At the HSEsol+SOC level, rutile-type WO2 ((100) biaxial strain, ε = -1%) shows a calculated energy gap of 0.00 eV.
At the GGA-PBEsol level, the bismuth telluride BiTe2 [P-1, triclinic] shows a cell volume per atom of 34.4 Å³ per atom.
According to r2SCAN meta-GGA, In4Al2AsPSb4 [C2] has an electron band mass of 0.05 m_e.
According to GGA-PBEsol, intermetallic CaTiIr [P4/nmm, tetragonal] has a wavenumber of the lowest-lying optical phonon at the Brillouin zone centre (negative if imaginary) of 91.30 cm⁻¹, a phonon-induced electrical resistivity parallel to the basal plane at 300 K of 55.86 μΩ cm, a phonon resistivity ρph parallel to c at T = 300 K of 178.7 μΩ cm, an electron-phonon coupling constant λ of 0.494 and a mean free path of electrons at 300 K of 2.353 nm.
According to GGA-PBEsol, intermetallic WMoRu2 [Pmmm, orthorhombic] has a wavenumber of the lowest-lying optical phonon at the Brillouin zone centre (negative if imaginary) of 97.27 cm⁻¹, an electron-phonon coupling constant λ of 0.925 and a mean free path of electrons at 300 K of 4.082 nm.
According to r2SCAN meta-GGA, Al5P2As3 [Cm, monoclinic] (remark: doubtful) has an electron band mass of 0.32 m_e.
At the PET-OMat-S (machine-learned potential) level, the magnesium zinc selenide MgZnSe2 [R3m, rhombohedral] ((0001) biaxial strain, ε = -1.5%) shows a cell volume per atom of 24.8 Å³ per atom.
According to r²SCANh, the scandium oxide Sc2O3 [C2/m, monoclinic] has a cell volume per atom of 12.0 Å³ per atom. Measurements on Sc2O3 (Ia-3) find a volume of 11.96 Å³/atom (diffraction).
At the GGA-PBEsol level, PbYAgS2Se [Cmcm, orthorhombic] shows an E_form of -1.03 eV per atom.
At the GGA-PBEsol level, Ba2Cd4P2SbAs [I4mm, tetragonal] (remark: without LO-TO splitting) shows a maximum zone-center phonon frequency (no LO-TO splitting) of 277 cm⁻¹.
At the r2SCAN meta-GGA level, CoPS [Pmn21, orthorhombic] (uniaxial strain ∥ [100]: +1%) shows a strain energy of 1.046 meV/atom and an axial stress under uniaxial loading (tensile positive) of 2.489 GPa.
At the PET-MAD-S 1.6 (machine-learned potential) level, Cs2Na2Mg4SbAs3 [I4mm, tetragonal] shows a modulus of rigidity (Hill average) of 12.90 GPa, a Young's modulus (Voigt–Reuss–Hill average) of 32.40 GPa, an ω_max(Γ) of the simulation cell of 338.3 cm⁻¹, a mixing enthalpy with respect to P4mm CsNaMg2Sb2 and P4mm CsNaMg2As2 of -3.947 meV/atom and a ν_VRH of 0.256.
At the r2SCAN meta-GGA level, BaAlGeF [P4/nmm] shows an E_form of -1.90 eV per atom.
At the optB88-vdW level, intermetallic NiCu2 [P-3m1, trigonal] shows an E_form of 0.00 eV per atom.
At the r²SCAN+D3(BJ) level, InBNAs [R3m, rhombohedral] shows a DOS near EF (about ±0.2 eV) of 0.027 states/eV per atom.
At the GGA-PBEsol level, Ge2N2O [Cmc21, orthorhombic] ((001) biaxial strain, ε = -0.8%) shows a cell volume per atom of 13.7 Å³ per atom. As measured, unstrained Ge2N2O (Cmc21) has a volume of 13.68 Å³/atom (diffraction).